crystal & symmetry & case & experiment & theory & remark & result \\
\hline
Ga$_{2}$Al$_{3}$B$_{3}$N$_{8}$ & Pm, No. 6 & - & - & PBEsol & - & total (electronic + ionic) dielectric constant 12 \\
Hf$_{4}$Zr$_{3}$TiS$_{16}$ (hafnium zirconium titanium sulfide) & P$\bar{3}$m1, No. 164 & - & - & PBE+D3(BJ) & - & V/N 21 Å³ per atom \\
GaAlSb$_{2}$ (gallium aluminum antimonide) & Pmc2$_{1}$, No. 26 & - & Al0.5Ga0.5Sb (alloy, F-43m): Knoop hardness = 335 kgf/mm², or 3.29 GPa (polycrystal) & PBEsol & - & directionally averaged hole effective mass (harmonic mean) 0.116 m₀; Voigt–Reuss–Hill shear modulus 29.51 GPa; Young's modulus (Voigt–Reuss–Hill average) 74.68 GPa; Voigt-Reuss-Hill Poisson ratio ν$_{VRH}$ 0.265; calculated Vickers hardness (empirical relation) 4.456 GPa \\
MgGe$_{2}$O$_{5}$ & Cmcm, No. 63 & - & - & r2SCAN & - & m$_{e}$* 0.32 m₀ \\
In2SeS & Cm & sheet, 1 layer & - & PBE+D3(BJ) & - & average distance from each atom to its closest neighbor 2.573 Å; thickness excluding van der Waals radii 5.506 Å; a-axis lattice constant 3.938 Å; cell parameter along the b axis 20.43 Å \\
Ga4AlP5 & R3m & - & - & LDA & - & enthalpy of formation -0.5 eV per atom \\
ZrTiBr3Cl3 & P31m & neutral Br vacancy, 24-atom cell, from the pure elements & - & LDA & doubtful: it includes the strain energy of another functional's geometry & formation energy E$_{f}$ 3.9 eV \\
β-TaNO & - & - & - & PBE & - & enthalpy of formation -1.9 eV per atom \\
rutile CoF$_{2}$ & - & - & ordered moment = 2.57 μB (rutile, powder, for Co, neutron diffraction) & PBE & - & maximum spin magnetic moment on a single atom 2.802 Bohr magnetons \\
AlGaNi12Si2 & I4/mmm & - & - & PET-OMat-S (machine-learned potential) & - & V/N 11 Å³ per atom \\
MgGeTi2O6 & R3 & - & - & LDA & doubtful: it includes the strain energy of another functional's geometry & enthalpy of formation -2.9 eV per atom \\
HfZr2N3 & I4/mmm & neutral H interstitial, 30-atom cell & - & rev-vdW-DF2 & - & density of states N(E) averaged over approximately E$_{F}$ ± 0.4 eV 0.300 states/eV per atom \\